First-principles data

Formula, Symmetry, Case, Theory, Atomic volume [Å³ per atom], expt.
Cu2 Se2 Si1 Te1, "Imm2, orthorhombic", -, DFT (PBEsol), 22.0, -
B2 TiPd, "Pm-3m, cubic", at 7.5 GPa, MACE-MPA-0 (machine-learned potential), 15.3, TiPd (Pm-3m) at ambient pressure: volume 16.08 Å³/atom (diffraction)